With PET-OMat-S (machine-learned potential), we obtain for tetragonal LaRhSi₃ (I4mm) an atomic volume of 18.1 Å³/atom.
With DFT (LDA), we obtain for an ultrathin sheet of CdPSe₃ (+1% in-plane biaxial strain) a calculated direct band gap of 1.481 eV.
With HSE06@PBE, we obtain for cubic ordered Si₀.₈₇₅Ge₀.₁₂₅ (P4̄3m) a calculated direct band gap of 0.956 eV.
With DFT (PBEsol), we obtain for an ultrathin sheet of GeSb₂SeTe₃ (uniaxial strain εxx = -1%, x ∥ shortest lattice vector) (remark: doubtful) an electron affinity of 4.72 eV.
With PET-OMat-S (machine-learned potential), we obtain for tetragonal BaHf₂O₆Sr (P4/mmm) (-1.2% [110] uniaxial strain) a strain-induced change in total energy of 0.113 meV/atom and an axial stress under uniaxial loading (tensile positive) of -1.943 GPa.
With GFN1-xTB (tight binding), we obtain for trigonal CGe₂Si₃ (P3m1) (-4.5% (0001) biaxial strain, out-of-plane dimension fixed) a DOS near EF (about ±0.2 eV) of 0.168 states/eV per atom, a strain-induced change in total energy of 51.38 meV/atom and a mean in-plane normal stress in the tension-positive convention of -10.62 GPa.
Calculations on RuPdGe2 (P21) with DFT (PBE) yield an atomic volume of 15.1 Å³/atom.
Calculations on orthorhombic titanium monoboride (Pnma) with SevenNet-0 (machine-learned potential) yield an atomic volume of 10.6 Å³/atom. In the lab, TiB (Pnma) shows a volume of 10.67 Å³/atom (diffraction).
With DFT (PBEsol), we obtain for TiP-type zirconium monophosphide a DOS near EF (about ±0.2 eV) of 0.276 states/eV per atom.
With RPBE, we obtain for monoclinic MoO₆TiZn (Cm) a ΔEf of -2.18 eV per atom.
With DFT (PBEsol), we obtain for tetragonal GeLaSi (I4̄m2) a DOS near EF (about ±0.2 eV) of 0.416 states/eV per atom.
Calculations on orthorhombic ordered Sn₀.₂₅Si₀.₇₅C (Amm2) (-1.6% [100] uniaxial strain) with HSE06@PBE yield a calculated direct band gap of 2.026 eV.
With DFT (PBE), we obtain for CsBiF6 (R-3) a calculated direct band gap of 2.924 eV.
With DFT (PBEsol), we obtain for tetragonal O₆SnSr₂Ti (P4/mmm) (remark: doubtful) a directionally averaged hole effective mass (harmonic mean) of 1.084 m_e.
Calculations on hexagonal HfN₂W (P6̄m2) (under 4 GPa) with SCAN yield a DOS near EF (about ±0.2 eV) of 0.202 states/eV per atom and a mean Fermi velocity ⟨vF⟩ of 2.909 10⁵ m/s.
With DFT (PBEsol), we obtain for monoclinic AgCo₂Pd (P2/m) a DOS near EF (about ±0.2 eV) of 1.196 states/eV per atom, a mean Fermi velocity ⟨vF⟩ of 2.766 10⁵ m/s, a near-EF spin polarization of -74.52 % and a highest spin magnetic moment among all atomic sites of 1.811 μB.
With DFT (PBE), we obtain for an ultrathin sheet of ReSSe a DOS near EF (about ±0.2 eV) of 0.714 states/eV per atom.
Calculations on CuAl5S8 (F-43m) with DFT (r2SCAN) yield a calculated direct band gap of 1.838 eV.
With DFT (r2SCAN), we obtain for orthorhombic MoRu₃Si₃Zr₂ (Amm2) (+2% [100] uniaxial strain) an a-axis length of 3.795 Å, a lattice parameter b of 10.89 Å, a lattice parameter c of 6.655 Å, a density ρ of 8.043 g/cm^3, a mean nearest-neighbour distance of 2.528 Å and a shortest Si–neighbor distance in the first coordination shell of 2.410 Å.
With DFT (PBEsol), we obtain for orthorhombic NaO₆SrTa₂ (Cmmm) (under biaxial strain of +1% in the (001) plane) a calculated VBM–CBM gap of 0.00 eV.
Calculations on TiSi2-type titanium digermanide (+1.5% [010] uniaxial strain) with DFT (PBE) yield a DOS near EF (about ±0.2 eV) of 0.361 states/eV per atom.
With DFT (PBEsol), we obtain for monoclinic Al₅BN₃P₃ (Cm) an average first-shell bond length around the Al site of 2.117 Å.
Calculations on trigonal MoReSSe₃ (P3m1) with LDA (VWN) yield a DOS near EF (about ±0.2 eV) of 0.614 states/eV per atom.
Calculations on monoclinic Li₅O₅Ta (C2/m) (-0.8% [100] uniaxial strain) with PET-MAD-S 1.6 (machine-learned potential) yield a strain-induced change in total energy of 0.307 meV/atom and an axial stress under uniaxial loading (tensile positive) of -1.271 GPa.
With PBE0, we obtain for cubic MgO₈Sc₄Zn (F4̄3m) (+1.2% [001] uniaxial strain) a calculated direct band gap of 6.087 eV.
Calculations on monoclinic Al₂InN₄Sc (Pm) with hybrid DFT (HSE06) yield a calculated direct band gap of 3.364 eV.
Calculations on rhombohedral carborundum (R3̄m) with PBE0@PBE yield a calculated direct band gap of 3.295 eV. Measurements on SiC (cubic, F-43m) find a smallest direct gap of 6.0 eV (300 K).
With DFT (r2SCAN), we obtain for CoSb2O6 (P42/mnm) a net magnetic moment μ of 0.34 μ_B/atom.
Calculations on tetragonal Mg₆NPZn₂ (P4/mmm) (with the lattice vectors of Mg₆Zn₂BN) with DFT (PBE) yield a DOS near EF (about ±0.2 eV) of 0.342 states/eV per atom, a Hill-averaged shear modulus GH of 37.39 GPa, an E_VRH of 97.19 GPa, a c11 of 167.4 GPa, a c12 of 39.15 GPa and a c13 of 39.37 GPa.
Calculations on monoclinic F₂FeO₂Sb (C2/c) (under 6 GPa) with HSE03 yield a calculated VBM–CBM gap of 2.05 eV.
With PBE+D3(BJ), we obtain for ZrSiSe (P4/nmm) (on the lattice of ZrSiTe) a calculated VBM–CBM gap of 0.00 eV.
Calculations on tetragonal CNb₂Si (P4/mmm) (+2% (001) biaxial strain, out-of-plane dimension fixed) with DFT (PBEsol) yield a calculated VBM–CBM gap of 0.00 eV.